Calculated properties

compound; symmetry; system; method; remark; result; experiment
orthorhombic Hf2NiCu; Amm2; +1% (001) biaxial strain; PBEsol; doubtful; mean in-plane stress, positive in tension 2.103 GPa; -
TlGaSe2; -; sheet; PBEsol; doubtful; electron affinity 4.4 eV; -
tetragonal SnSi9; I-4; lattice parameters set to GeSi9 values; SevenNet-0 (machine-learned potential); -; lowest optical phonon at the zone centre (negative if imaginary) 114.7 cm⁻¹; -
AlBN2; Pmma; -; PET-OMat-S (machine-learned potential); doubtful: it includes the strain energy of another functional's geometry; energy of formation -0.8 eV/atom; -
AuCu6; R-3m; -0.5% uniaxial strain along [0001]; RPBE; -; volume 14 Å³/atom; -
Ca3Y3Sn2; Pmmm; -; PBE; -; volume 30 Å³/atom; -
tetragonal SnZn3S4; P4/mmm; -; rVV10; -; density of states within about 0.2 eV of the Fermi level 0.164 states/eV per atom; -
hexagonal SiC; P63/mmc; -; WC; -; density of states within about 0.2 eV of the Fermi level 0.118 states/eV per atom; -
orthorhombic Fe2CoPt2Cu3; Pmm2; -; EAM (force field); without LO-TO splitting; top optical phonon 274 cm-1; -
orthorhombic PtCo2Si6; Immm; -; PBE; -; "density 6.373 g/cm³; mean distance to the nearest neighbour 2.346 Å; lattice constant a 3.850 Å; lattice constant b 5.650 Å; lattice constant c 11.53 Å; mean distance from the Pt site to its 8 nearest neighbours 2.498 Å"; -
monoclinic IrCoSi2; P21; +2.4% (001) biaxial strain; MACE-MPA-0+D3(BJ) (machine-learned potential); -; volume 12 Å³/atom; -
trigonal CdBeSeTe; P3m1; -; PBEsol; -; volume 25 Å³/atom; -
monoclinic ZrGeSi4N8; Pm; -; GFN1-xTB (tight binding); -; lowest optical phonon at the zone centre (negative if imaginary) 74.93 cm⁻¹; -
rhombohedral Hf2Ti3C5; R-3m; -1% (0001) biaxial strain; PBE; -; strain normal to the (0001) plane 0.560 %; -
CdMg2O3; P3m1; -; PBEsol; -; volume 13 Å³/atom; -
Na2NiTiO4; P2/m; -0.75% biaxial strain in the (100) plane; PBE; -; "lattice constant a 5.252 Å; lattice constant b 3.019 Å; lattice constant c 5.634 Å; density 4.232 g/cm³; mean distance to the nearest neighbour 2.091 Å; shortest distance from Ti to its first shell of neighbours 1.970 Å"; unstrained Na2NiTiO4 (NaFeO2 type, R-3m): density = 4.29 g/cm³ (X-ray density)
trigonal TiVMoN3; P3m1; -; SevenNet-0 (machine-learned potential); -; elastic constant C44 95.37 GPa; -
monoclinic SnSiS2Se2; C2; +3% (001) biaxial strain; PBEsol; -; "energy relative to the unstrained cell 5.179 meV/atom; mean in-plane stress, positive in tension 1.020 GPa"; -
tetragonal MnFeAl2Sn2; P-4m2; -; PW91; -; "density of states within about 0.2 eV of the Fermi level 0.680 states/eV per atom; spin polarisation near the Fermi level -57.59 %; largest spin moment on one atom 2.088 μB"; -
cubic NaBaTiBiO6; F-43m; -; TPSS; doubtful; hole mass (harmonic mean over directions) 1.289 m_e; -
hexagonal Au2Bi; P63/mmc; at a pressure of 1.5 GPa; SevenNet-0 (machine-learned potential); -; volume 22 Å³/atom; Au2Bi (Fd-3m) at ambient pressure: volume = 20.87 Å³/atom (diffraction)
HfNb2VC4; R3m; +0.5% biaxial strain in the (0001) plane; PBE; -; strain normal to the (0001) plane -0.331 %; -
orthorhombic Y3NiB5C2; Cmcm; -; PBE; -; "lattice constant a 3.551 Å; lattice constant b 15.20 Å; lattice constant c 9.004 Å"; -
tetragonal Co2PdSi6; I4/mmm; -; SevenNet-0 (machine-learned potential); -; energy of formation -0.4 eV/atom; -
hexagonal V5BSi3; P63/mcm; -; PBE; -; largest spin moment on one atom 0.000 μB; -
tetragonal K3Ta2NbO9; P4/mmm; strained +4.5% in shear between [100] and [001]; PBE; doubtful; hole mass (harmonic mean over directions) 1.540 m_e; -
ScTaC2; P63/mmc; -0.5% biaxial strain in the (11-20) plane; PBE; -; volume 12 Å³/atom; -
tetragonal Ba2InNbO6; P4/mmm; -; PBEsol; -; "shear modulus (Hill average) 83.14 GPa; Young's modulus (Hill average) 210.1 GPa; elastic constant C11 295.7 GPa; elastic constant C12 92.71 GPa; elastic constant C13 82.07 GPa; elastic constant C33 236.2 GPa"; -
trigonal TaSiC2; P3m1; -4.5% [11-20] uniaxial strain, lateral dimensions fixed; LDA; -; "mean distance to the nearest neighbour 1.919 Å; shortest distance from Ta to its first shell of neighbours 2.007 Å; longest distance from Ta to its first shell of neighbours 2.122 Å"; -
In4Ga3As3Sb4; Cm; at 3 GPa; r2SCAN; -; "longest distance from In to its first shell of neighbours 2.784 Å; change in volume -4.953 %"; -
cubic LiLu4ScS8; F-43m; -; PET-OMat-S (machine-learned potential); -; energy of formation -1.9 eV/atom; -
monoclinic W6C5; C2/m; -; PBE; -; density of states within about 0.4 eV of the Fermi level 0.338 states/eV per atom; -